Simulation summary

Task: estimate the GGA-PBEsol result for tetragonal TiTaO4 (space group P-421m, no. 113) (-2.25% (001) biaxial strain).
Answer: calculated band gap 0.00 eV

Q: What does r2SCAN meta-GGA give for In6PAs4Sb (space group Pm) (+2% biaxial strain in the (001) plane)?
A: The lattice constant a is 7.686 Å, the lattice constant b is 4.435 Å, the lattice constant c is 10.54 Å, the density is 5.277 g/cm³, the mean distance to the nearest neighbour is 2.649 Å and the shortest distance from As to its first shell of neighbours is 2.639 Å.

Q: What does GGA-PBEsol give for orthorhombic ZrTiGe2Si2 (space group F222, no. 22)?
A: The density of states within about 0.2 eV of the Fermi level is 0.361 states/eV per atom.

Q: What does GGA-PBEsol give for rhombohedral Sc2AlBiO6 (space group R3, no. 146) (-1% (0001) biaxial strain)?
A: The strain normal to the (0001) plane is 0.922 %.

Task: estimate the GGA-PBE result for tetragonal Ba2NbTiO6 (space group P4/mmm, no. 123).
Answer: density of states within about 0.2 eV of the Fermi level 0.203 states/eV per atom

Task: estimate the PET-OMAD-S (machine-learned potential) result for a sheet of ordered W0.5Mo0.5Te2.
Answer: energy of formation -0.14 eV/atom

Q: What does PET-MAD-S 1.6 (machine-learned potential) give for CaF2-type cobalt disilicide?
A: The volume is 12.5 Å³/atom.
Experiment gives it a volume of 12.87 Å³/atom (diffraction).

Q: What does PET-OMat-S (machine-learned potential) give for orthorhombic PtPd5Si3 (space group Amm2, no. 38)?
A: The bulk modulus is 178 GPa.

Task: estimate the rev-vdW-DF2 result for L12 Pd3Sn (-0.5% uniaxial deformation along [111]).
Answer: energy relative to the unstrained cell 0.260 meV/atom and uniaxial stress, positive in tension -1.016 GPa

Task: estimate the PBE0 result for hexagonal Si3P4 (space group P63/m, no. 176) (under 2 GPa).
Answer: calculated smallest direct gap 1.301 eV

Task: estimate the GGA-PBE result for ZrSn3O8 (space group P-4m2) (on the lattice of ZrTi3O8).
Answer: calculated band gap 3.20 eV

Task: estimate the GGA-PBEsol result for monoclinic IrPdNi2Si4 (space group Pm, no. 6).
Answer: shortest distance from Ni to its first shell of neighbours 2.271 Å and longest distance from Ni to its first shell of neighbours 2.834 Å